Formula & Space group & System & lab value & Theory & Remark & Result \\
\hline
InLaSeTe & Pm & - & - & M06-HF & - & calculated lowest direct bandgap 4.776 eV \\
zircon LuO4V & - & - & band gap = 3.76 eV (optical absorption) & DFT-HSE06 & - & calculated lowest direct bandgap 4.569 eV; shear modulus (VRH average) 57.25 GPa; isotropic Young's modulus in the Voigt–Reuss–Hill (VRH) scheme 151.9 GPa; C11 264.3 GPa; C12 51.14 GPa; C13 93.51 GPa \\
C4H20Cl6Ir2O6 & P-1 & - & - & DD-RSH-CAM & - & calculated lowest direct bandgap 6.287 eV \\
Br3Fe & R-3 & - & ordered moment = 4.9 μB (single crystal, for Fe, 4.8 K, single-crystal neutron diffraction) & HISS & - & calculated lowest direct bandgap 3.225 eV; highest spin moment of any atom 4.149 μ_B \\
Ba2CdB2O6 & R-3m & - & - & DD-r²SCANH & - & calculated lowest direct bandgap 6.347 eV \\
F6MgSn & Fm-3m & fixed MgTiF6 cell & - & SCAN & - & calculated lowest direct bandgap 6.498 eV \\
C2CoLa & P4_1 & fixed LaRuC2 cell & - & BLYP & doubtful: the gap is so narrow that the bands may be crossed or inverted & calculated lowest direct bandgap 0.119 eV \\
HgPb4SeTe4 & I4/mmm & - & - & SCAN & - & calculated lowest direct bandgap 0.946 eV \\
PbSn2Te3 & P-3m1 & - & - & mBEEF & - & calculated lowest direct bandgap 0.299 eV \\
ordered CdS0.2Se0.2Te0.6 & R3m & (0001) plane strained biaxially by +4.5% & - & SCAN & - & calculated lowest direct bandgap 0.585 eV \\
Bi2FInO4 & C2/m & (001) plane strained biaxially by +0.8% & - & DFT-r2SCAN & - & calculated lowest direct bandgap 2.726 eV \\
F6HfNa2 & P-31m & - & - & LDA+U & - & calculated lowest direct bandgap 7.188 eV \\
S2TeY2 & I4/mmm & fixed Bi2S2Te cell & - & DFT-HSE06 & - & calculated lowest direct bandgap 1.234 eV; 50th-percentile optical transition energy 4.438 eV \\
Au2CaSe4 & I4_1/a & at p = 1 GPa & - & LDA+SOC & - & calculated lowest direct bandgap 0.333 eV \\
RuSe2 & Pa-3 & - & - & DFT (LDA) & - & calculated lowest direct bandgap 0.647 eV \\
GaAlN2 & P-3m1 & - & - & rev-vdW-DF2 & - & calculated lowest direct bandgap 2.023 eV \\
Bi2GaSbSe6 & R3m & - & - & HISS+SOC & - & calculated lowest direct bandgap 0.309 eV \\
Li4LuSc3Te8 & C2/m & - & - & DFT-HSE06 & - & calculated lowest direct bandgap 1.264 eV; directional harmonic mean hole mass ⟨1/m_h*⟩⁻¹ 0.261 m₀ \\
Ag2AsF5O & Imm2 & (001) plane strained biaxially by -1% & - & DFT-HSE06 & - & calculated lowest direct bandgap 3.316 eV; 50th-percentile optical transition energy 13.09 eV; E_strain 0.874 meV/atom; mean in-plane stress (negative in compression) -0.575 GPa \\
ordered Ba0.5Sr0.5Nb2O6 & P2/m & (100) plane strained biaxially by -2.4% & unstrained Ba0.5Sr0.5Nb2O6 (alloy, P4bm): smallest direct gap = 4.4 eV (photoelectrolysis quantum efficiency) & DFT-r2SCAN & - & calculated lowest direct bandgap 3.751 eV \\
BeHg2SeTe2 & Imm2 & - & - & mBJ & - & calculated lowest direct bandgap 0.748 eV \\
In7GaTe3Se5 & P3m1 & +1.5% biaxial strain in the (0001) plane & - & HSE06+D3 & - & calculated lowest direct bandgap 0.497 eV; E_strain 3.181 meV/atom; mean in-plane stress (negative in compression) 1.106 GPa \\
CaGa4O7 & C2/c & uniaxial [010] strain of +1.5%, laterally clamped & - & DFT-HSE06 & - & calculated lowest direct bandgap 4.337 eV \\
ZrPt2S6 & C2/m & -1% uniaxial strain along [010] & - & CAM-B3LYP & - & calculated lowest direct bandgap 4.775 eV \\